DFT results

[rev-vdW-DF2] WSn2S2Se4 in P3m1: density of states within about 0.2 eV of the Fermi level = 0.267 states/eV per atom
[HSE06] intermetallic YV2Ga2 in I4/mmm, #139, at a pressure of 20 GPa: density of states within about 0.2 eV of the Fermi level = 0.616 states/eV per atom
[HSE06] intermetallic LaNi4Cu in F-43m, #216: density of states within about 0.2 eV of the Fermi level = 0.513 states/eV per atom
[PBEsol] CsHF in C2/m, -0.75% uniaxial strain along [100]: volume = 22.7 Å³/atom
[HSE06] Be5STe4 in Imm2, #44: computed band gap = 2.36 eV
[PBEsol] BaSeCl in Immm, #71 (remark: doubtful): hole mass (harmonic mean over directions) = 1.531 m_e
[SevenNet-l3i5 (machine-learned potential)] Rb2NaLiS2 (rubidium sodium lithium sulfide) in P-4m2, #115: elastic constant C44 = 10.72 GPa, Poisson's ratio (Hill average) = 0.280, longitudinal speed of sound in a polycrystal = 3.768 km/s, transverse speed of sound in a polycrystal = 2.084 km/s, elastic Debye temperature = 231.9 K
[PBEsol] Sr2AlBiO6 in I4/m (remark: without LO-TO splitting): highest zone-center phonon frequency = 703 cm-1
[HSE06] B3As2Bi in P3m1, #156, lattice fixed to that of B3As2Sb: computed band gap = 0.75 eV
[PBEsol] scheelite-type BaMoO4 in I41/a, -0.75% biaxial strain in the (001) plane: volume = 16.2 Å³/atom; vs measured: unstrained BaMoO4 (I41/a): volume 16.67 Å³/atom (298 K, diffraction)
[PBEsol] MgVO2 (magnesium vanadium oxide) in C2/m, #12, uniaxial strain ε = +1% along [100]: highest zone-centre vibration of the computed cell = 560.4 cm⁻¹, largest spin moment on one atom = 2.191 μB, energy relative to the unstrained cell = 0.628 meV/atom, uniaxial stress, positive in tension = 2.435 GPa
[SevenNet-0 (machine-learned potential)] Ag2CaSiSe4 in I-42m, #121 (remark: without LO-TO splitting): highest zone-center phonon frequency = 370 cm-1